First-principles data

## wurtzite LiBr (No. 186)
DFT (PBE) results
static permittivity: 5.0
experiment: LiBr (Fm-3m): static permittivity = 13.23 (293 K)

## SrBiO2I (Cmcm), +1% biaxial strain in the (010) plane, other dimensions held
DFT (PBEsol) results
static permittivity: 14.6

## GaAl4P5 (I-4m2)
DFT (PBE) results
static permittivity: 10.9

## NbFeSb (No. 216)
DFT (PBEsol) results
remark: doubtful
static permittivity: 42.2

## MgO (No. 136), on the lattice of ZnO
DFT-LDA results
static permittivity: 5.4
experiment: unstrained MgO (phase not stated): static permittivity = 9.8 (single crystal, 80 K, at 8 GHz)

## ordered Ga0.5In0.5N (No. 166)
DFT (PBEsol) results
remark: doubtful
static permittivity: 49.4

## Mg4CdZnO6 (No. 10), at 12 GPa
DFT (PBEsol) results
static permittivity: 12.4

## alpha-LiGaO2 (R-3m), +2.4% uniaxial strain along [11-20], other dimensions held
DFT (PBEsol) results
static permittivity: 18.1
experiment: unstrained LiGaO2 (Pna21): static permittivity = 8.5 (for longitudinal-wave transducer element)

## KF (Fm-3m), +1% uniaxial strain along [111]
DFT (PBEsol) results
static permittivity: 6.1
experiment: unstrained KF (NaCl structure, Fm-3m): static permittivity = 5.58 (350 K)

## arsenopyrite (FeAsS)
DFT (PBE) results
remark: doubtful
static permittivity: 36.8

## ordered Mg0.5Cd0.5Te (No. 115)
DFT (PBEsol) results
static permittivity: 9.6

## beta-Ge3N4 (P63/m), +1.5% biaxial strain in the (0001) plane, other dimensions held
DFT (PBEsol) results
static permittivity: 10.2
experiment: Ge3N4 (phase not stated): static permittivity = 6.5 (film)

## wurtzite BP (P63mc)
DFT (PBE) results
static permittivity: 9.2
experiment: BP (cubic, F-43m): static permittivity = 11 (298 K)

## Pb2ZrGeO6 (No. 38)
DFT (PBEsol) results
static permittivity: 56.8

## fluorite-type MgF2
DFT (PBEsol) results
static permittivity: 9.6
experiment: MgF2 (P42/mnm): static permittivity = 5.5

## tetragonal Ag2HgI4, -1.2% biaxial strain in the (001) plane
DFT (PBEsol) results
remark: doubtful
static permittivity: 9.0

## B1 CaS
DFT (PBE) results
static permittivity: 12.1
experiment: static permittivity = 9.3

## SnSi4C5 (I-4m2), at 10 GPa
DFT (PBEsol) results
remark: doubtful
static permittivity: 11.0

## elpasolite (K2NaAlF6), -2.25% biaxial strain in the (111) plane
r2SCAN meta-GGA results
static permittivity: 5.7

## GaS (P-6m2)
PBE+D3(BJ) results
static permittivity: 9.0
experiment: GaS (P63/mmc): static permittivity = 8.63 (average over crystal directions)

## ZnCl2 (No. 166), at 1.5 GPa
PBE+D3(BJ) results
static permittivity: 8.9

## ordered Mg0.75Zn0.25O (No. 123), -1.2% uniaxial strain along [001]
DFT (PBE) results
static permittivity: 13.6

## zinc-blende GaN (No. 216), +3% biaxial strain in the (001) plane, other dimensions held
DFT (PBEsol) results
remark: doubtful
static permittivity: 11.8
experiment: unstrained GaN (zincblende, F-43m): static permittivity = 9.3

## ilmenite-type MgGeO3 (No. 148)
r2SCAN meta-GGA results
static permittivity: 10.2
experiment: MgGeO3 (Pbca): static permittivity = 6.8 (polycrystal, microwave dielectric measurement)

## HfO2 (P42/nmc)
DFT (PBEsol) results
remark: doubtful
static permittivity: 61.5
experiment: HfO2 (phase not stated): static permittivity = 21 (approximate value)

## AgF2H (No. 166)
DFT (PBE) results
remark: doubtful
static permittivity: 8.0

## ScAlIn2N4 (No. 10), +2% biaxial strain in the (001) plane
DFT (PBE) results
remark: doubtful
static permittivity: 107.7

## tetragonal ZrOS (P4/nmm), +1% uniaxial strain along [110]
DFT (PBEsol) results
remark: doubtful
static permittivity: 21.7

## cubic perovskite CsHgF3, +2.4% biaxial strain in the (001) plane
DFT (PBEsol) results
static permittivity: 18.9

## β-cristobalite SiO2 (No. 122), at 7.5 GPa
DFT (PBE) results
static permittivity: 4.3
experiment: SiO2 (phase not stated) at ambient pressure: static permittivity = 3.9

## ordered Sc0.5In0.5N (No. 123)
DFT (PBE) results
remark: doubtful
static permittivity: 76.3

## ordered Sn0.75Si0.25C (No. 215)
DFT-LDA results
static permittivity: 12.8